Calculated properties

When Ag3AuSe2 (I4132) is measured, the formation enthalpy is -77.17 kJ/mol (powder, 298.15 K, EMF of solid-state galvanic cells). When fischesserite Ag3AuSe2 is calculated with GGA-PBEsol, the formation energy from the elements is -0.05 eV atom⁻¹.

We ran GW (G0W0 from r2SCAN) on Ge2SeTe [Pmc21] and found that its calculated minimum direct band gap is 1.070 eV.

We ran DFT-LDA on an As(Sb) center (site 4 of 5) in Ga3Al3PSb5 [#25] (site fraction 1/10) (remark: doubtful: it includes the strain energy of another functional's geometry) and found that its energy of substitution is -0.45 eV.

We ran r²SCAN on the (110) surface of FeBiO4 [I41md] (7.3 Å film) and found that its mean NN distance is 1.881 angstrom, its slab thickness d between the centres of the outermost atoms is 6.604 angstrom and its minimum distance between any two atoms is 1.739 angstrom.

When a (110) film of TiTaMn (about 11 Å thick) is calculated with DFT-LDA, the density of states N(E) averaged over approximately EF ± 0.2 eV is 0.833 states/eV per atom.

When a (10-10)-oriented Ru5Rh surface [#155] (4.0 Å slab) is calculated with r²SCAN, the mean NN distance is 2.458 angstrom, the slab thickness d between the centres of the outermost atoms is 2.666 angstrom and the minimum distance between any two atoms is 2.403 angstrom.

When Rh3NiAl6 [#156] is calculated with GGA-PBEsol, the lowest optical phonon frequency at Γ (imaginary shown as negative) is 83.44 cm^-1.

Measurements on Sr2SnO4 (Cmce) find an optical gap of 4.6 eV (roughly, at an unstated temperature, by optical absorption). When Sr2SnO4 [#138] is calculated with LAK, the calculated largest spacing between adjacent energy levels near the Fermi level is 3.949 eV and the calculated highest occupied to lowest unoccupied eigenvalue gap is 3.949 eV.

We ran HSE on a Hg(Al) center (site 3 of 3) in La2CoAl8 [#65] (site fraction 1/24) and found that its energy of substitution is 0.72 eV.

When a two-dimensional crystal of SbVS4 [#12] (number of layers: 2) is calculated with rVV10 (remark: doubtful: the cells may differ in a second way, such as a distortion that only some of them made, so their differences needn't come from the stated change), the net magnetic moment μ is 0.04 μB/atom.

We ran HISS on a (010)-oriented La2CuSi2 surface [#12] (4.2 Å slab) (remark: doubtful) and found that its density of states N(E) averaged over approximately EF ± 0.2 eV is 0.580 states/eV per atom.

When Cr2Co [#139] is calculated with r²SCAN, the density of states N(E) averaged over approximately EF ± 0.4 eV is 0.810 states/eV per atom.

We ran HSE on a (11-20)-oriented Ta3C2 surface [#166] (6.2 Å slab) and found that its workfunction is 3.55 eV.

When a P(Te) center (site 1 of 3) in MgCd5Te6 [#115] (site fraction 1/12) is calculated with BLYP (remark: doubtful), the net spin magnetization integrated over the cell is 0.369 μ_B and the largest atomic spin magnetic moment is 0.069 μ_B.

In experiments on Ba2In2O5 (Ima2), the optical gap is 2.94 eV (at an unstated temperature, by diffuse reflectance spectroscopy, on a polycrystal). When a (001)-oriented Ba2In2O5 surface [#12] (11.9 Å slab) is calculated with HSE, the calculated bandgap energy is 2.60 eV.

When a Hf(Cu) center in LaCuO3 [#167] (site fraction 1/8) is calculated with r2SCAN+SOC (remark: doubtful: it includes the strain energy of another functional's geometry), the energy of substitution is -8.25 eV.

We ran HSEsol on a neutral O interstitial in Cs2MnCl4 [C2/m] (28-atom cell) and found that its calculated largest spacing between adjacent energy levels near the Fermi level is 4.037 eV, its calculated highest occupied to lowest unoccupied eigenvalue gap is 4.037 eV, its net spin magnetization integrated over the cell is 0.000 μ_B and its largest atomic spin magnetic moment is 4.504 μ_B.

We ran TASK on a neutral Te vacancy (next to 6 In) in In2GeSTe2 [P3m1] (24-atom cell) and found that its density of states N(E) averaged over approximately EF ± 0.4 eV is 0.240 states/eV per atom.

We ran r2SCAN+D3(BJ)+SOC on a (100)-oriented TaB2 surface [#141] (9.5 Å slab) and found that its density of states N(E) averaged over approximately EF ± 0.2 eV is 0.219 states/eV per atom.

When Au substituting for Ga in Ga2S2Te [I41md] (1 in 12) is calculated with HSE (remark: doubtful: it includes the strain energy of another functional's geometry), the energy of substitution is 3.43 eV.

When Nb4VC2N3 [#156] is calculated with r2SCAN+rVV10, the density of states N(E) averaged over approximately EF ± 0.4 eV is 0.477 states/eV per atom.

When the (001) surface of Ba7GaBi2O2 [I4/mmm] (14.4 Å film) is calculated with SevenNet-0 (machine-learned potential), the surface energy σ is 0.24 J m-2.

When the (010) surface of HgZn4S2Te3 [Cm] (8.3 Å film) is calculated with HISS+SOC, the calculated minimum direct band gap is 2.692 eV.

We ran GGA-PBEsol on Fe5Mn2Ni5 [#12] (remark: doubtful) and found that its density of states N(E) averaged over approximately EF ± 0.4 eV is 1.246 states/eV per atom, its spin polarisation in the vicinity of the Fermi level is -13.98 % and its largest atomic spin magnetic moment is 2.435 μ_B.